DFT results

Task: estimate the DFT (r2SCAN) result for Sn₄Mg₇Ba₃ (No. 12).
Answer: elastic shear modulus 26.6 GPa, Young modulus 64.2 GPa, Poisson's ratio ν 0.21, mass density 4.27 g cm⁻³, modulus of hydrostatic compression 36.0 GPa and universal elastic anisotropy (AU) 0.61

Q: What does DFT (r2SCAN) give for ZnIr₂Hf (No. 123)?
A: The elastic shear modulus is 87.5 GPa, the Young modulus is 233 GPa, the Poisson's ratio ν is 0.33, the mass density is 17 g cm⁻³, the modulus of hydrostatic compression is 229 GPa and the universal elastic anisotropy (AU) is 0.87.

Q: What does DFT (r2SCAN) give for ordered LaGa₀.₅Al₂.₅ (No. 38)?
A: The elastic shear modulus is 42.8 GPa, the Young modulus is 106 GPa, the Poisson's ratio ν is 0.23, the mass density is 4.49 g cm⁻³, the modulus of hydrostatic compression is 65.0 GPa and the universal elastic anisotropy (AU) is 0.96.

Task: estimate the DFT (r2SCAN) result for MgCu5Ge2 (P4/mmm).
Answer: elastic shear modulus 25.3 GPa, Young modulus 70.4 GPa, Poisson's ratio ν 0.39, mass density 7.61 g cm⁻³, modulus of hydrostatic compression 110 GPa and universal elastic anisotropy (AU) 13

Q: What does r2SCAN+rVV10 give for C₃₂H₂₀N₄ (No. 2)?
A: The elastic shear modulus is 4.9 GPa, the Young modulus is 13.2 GPa, the Poisson's ratio ν is 0.33, the mass density is 1.36 g cm⁻³, the modulus of hydrostatic compression is 10.8 GPa and the universal elastic anisotropy (AU) is 3.4.

Task: estimate the DFT (r2SCAN) result for LaRhCuZn (R3m).
Answer: elastic shear modulus 26.6 GPa, Young modulus 72.1 GPa, Poisson's ratio ν 0.35, mass density 7.87 g cm⁻³, modulus of hydrostatic compression 82.7 GPa and universal elastic anisotropy (AU) 0.21

Task: estimate the DFT (r2SCAN) result for V₂ZnO₆ (No. 2).
Answer: elastic shear modulus 50.5 GPa, Young modulus 129 GPa, Poisson's ratio ν 0.28, mass density 4.36 g cm⁻³, modulus of hydrostatic compression 90.2 GPa and universal elastic anisotropy (AU) 0.58
Experimentally, V2ZnO6 (C2) has a density of 4350 kg/m³, or 4.35 g/cm³. Experimentally, V2ZnO6 (monoclinic ambient phase, C2/m) has a bulk modulus of 129 GPa (300 K, high-pressure synchrotron powder XRD).

Q: What does DFT (r2SCAN) give for Y₂BaK₇B₁₅O₃₀ (No. 155)?
A: The elastic shear modulus is 12.1 GPa, the Young modulus is 33.9 GPa, the Poisson's ratio ν is 0.40, the mass density is 2.64 g cm⁻³, the modulus of hydrostatic compression is 54.3 GPa and the universal elastic anisotropy (AU) is 45.

Task: estimate the r2SCAN+U result for monoclinic double perovskite MnNiLu₂O₆.
Answer: elastic shear modulus 95.6 GPa, Young modulus 248 GPa, Poisson's ratio ν 0.30, mass density 8.83 g cm⁻³, modulus of hydrostatic compression 200 GPa and universal elastic anisotropy (AU) 0.13

Task: estimate the DFT (r2SCAN) result for GaRu₂Sc (No. 123).
Answer: elastic shear modulus 79.1 GPa, Young modulus 207 GPa, Poisson's ratio ν 0.31, mass density 8.79 g cm⁻³, modulus of hydrostatic compression 178 GPa and universal elastic anisotropy (AU) 0.04

Q: What does DFT (r2SCAN) give for Hf3Zn2Al4 (C2/m)?
A: The elastic shear modulus is 90.0 GPa, the Young modulus is 217 GPa, the Poisson's ratio ν is 0.21, the mass density is 8.38 g cm⁻³, the modulus of hydrostatic compression is 123 GPa and the universal elastic anisotropy (AU) is 0.16.

Task: estimate the r2SCAN+rVV10 result for ZrAg₂Cs₂Te₄ (No. 21).
Answer: elastic shear modulus 12.8 GPa, Young modulus 32.3 GPa, Poisson's ratio ν 0.26, mass density 5.52 g cm⁻³, modulus of hydrostatic compression 22.5 GPa and universal elastic anisotropy (AU) 0.26

Task: estimate the DFT (r2SCAN) result for ZrMg₁₂Sc₃ (No. 123).
Answer: elastic shear modulus 27.2 GPa, Young modulus 68.7 GPa, Poisson's ratio ν 0.26, mass density 2.38 g cm⁻³, modulus of hydrostatic compression 48.5 GPa and universal elastic anisotropy (AU) 7.2

Q: What does r2SCAN+U+rVV10 give for Mn₅NiO₁₂ (No. 12)?
A: The elastic shear modulus is 53.2 GPa, the Young modulus is 131 GPa, the Poisson's ratio ν is 0.23, the mass density is 4.70 g cm⁻³, the modulus of hydrostatic compression is 44.6 GPa and the universal elastic anisotropy (AU) is 13.

Q: What does DFT (r2SCAN) give for Ti2Pd2Ag2InAl (P-4m2)?
A: The elastic shear modulus is 37.7 GPa, the Young modulus is 103 GPa, the Poisson's ratio ν is 0.37, the mass density is 8.44 g cm⁻³, the modulus of hydrostatic compression is 135 GPa and the universal elastic anisotropy (AU) is 5.3.

Task: estimate the DFT (r2SCAN) result for VSc₃Mg₂S₈ (No. 166).
Answer: elastic shear modulus 28.4 GPa, Young modulus 75.9 GPa, Poisson's ratio ν 0.34, mass density 2.77 g cm⁻³, modulus of hydrostatic compression 77.3 GPa and universal elastic anisotropy (AU) 0.88